DFT results

We ran HSE06+BSE on B1 MgSe and found that its index of refraction at 589 nm (excitons included) is 2.779. When it is measured, the refractive index is 2.44 (rock salt, at 589 nm).
When cubic NaAu<sub>3</sub>SnTe<sub>4</sub> (P-43m) is calculated with r²SCAN (remark: doubtful), the D(E) averaged from about 0.2 eV below to about 0.2 eV above E<sub>F</sub> is 0.438 states/eV per atom.
We ran GGA-PBEsol on tetragonal LaZr<sub>2</sub>Ir<sub>2</sub> (I4/mmm) (remark: without LO-TO splitting) and found that its highest-frequency Γ mode without LO–TO splitting is 231 cm^-1.
We ran HSE06 on tetragonal TaNbCo<sub>4</sub>Al<sub>6</sub> (I4/mmm) and found that its atomic volume is 13 Å³/atom.
When orthorhombic MnWB<sub>4</sub> (Immm) is calculated with GGA-PBEsol, the cell parameter a is 2.989 Å, the unit cell dimension b is 5.263 Å, the lattice constant c is 6.297 Å, the crystallographic density D<sub>x</sub> is 9.456 g cm⁻³ and the mean NN distance is 1.933 Å.
We ran rVV10 on monoclinic HfIn<sub>2</sub>N<sub>2</sub> (Pm) (remark: doubtful: the cell and its end members may not have kept one structure) and found that its energy relative to the composition-weighted average of In<sub>3</sub>N<sub>2</sub> and Hf<sub>3</sub>N<sub>2</sub> in their R-3m forms is -87.90 meV atom⁻¹.
We ran r²SCAN on trigonal CrCdInF<sub>6</sub> (P312) and found that its lowest zone-center optical phonon frequency (negative if imaginary) is 50.23 cm^-1.
When scheelite-type YVO<sub>4</sub> (I4<sub>1</sub>/a) (+2% uniaxial strain along [001], other dimensions held) is calculated with HSE06, the theoretical smallest direct gap is 4.404 eV. When unstrained YVO4 (I41/amd) is measured, the band gap is 3.8 eV.
We ran PET-OMat-S (machine-learned potential) on monoclinic Ca<sub>4</sub>PtPd (C2/m) and found that its atomic volume is 33 Å³/atom.
We ran evGW0@PBEsol on 3R-MoSSe (remark: doubtful: the step to a band edge, which was taken from another method's bands, may not hold here) and found that its theoretical VBM–CBM gap is 1.3 eV. Experiment gives MoSSe (Janus 1H monolayer, P3m1) an optical gap of 1.75 eV (monolayer, 77 K, photoluminescence).
We ran r²SCAN on Pb3ZnS4 (P4/mmm) (on the lattice of Pb3SnS4) (remark: without LO-TO splitting) and found that its highest-frequency Γ mode without LO–TO splitting is 317 cm^-1.
When monoclinic MgCdZnTeSe<sub>2</sub> (C2) is calculated with HSE06, the harmonic mean of the directional hole effective masses is 0.376 m_e, the arithmetic mean of the Voigt and Reuss shear moduli is 18.53 GPa, the VRH-averaged elastic modulus E is 49.33 GPa, the highest phonon frequency at q = 0 for the cell used in the calculation is 297.5 cm^-1, the energy relative to the composition-weighted average of MgCdZnSe<sub>3</sub> and MgCdZnTe<sub>3</sub> in their Imm2 forms is 8.033 meV atom⁻¹ and the isotropic Poisson ratio (VRH) is 0.331.
We ran r2SCAN-L on TiMnCoSn (F-43m) (remark: doubtful: the gap is so narrow that the bands may be crossed or inverted) and found that its theoretical smallest direct gap is 0.193 eV.
When tetragonal Zr<sub>7</sub>Au (P4/mmm) (on the lattice of Nb7Au) is calculated with HSE06, the D(E) averaged from about 0.2 eV below to about 0.2 eV above E<sub>F</sub> is 0.774 states/eV per atom.
When tetragonal Mg<sub>2</sub>PbSiP<sub>4</sub> (I-4) is calculated with MACE-MPA-0 (machine-learned potential), the bulk modulus K is 63 GPa.
When tetragonal GeAs is calculated with SevenNet-0 (machine-learned potential), the highest phonon frequency at q = 0 for the cell used in the calculation is 199.3 cm^-1.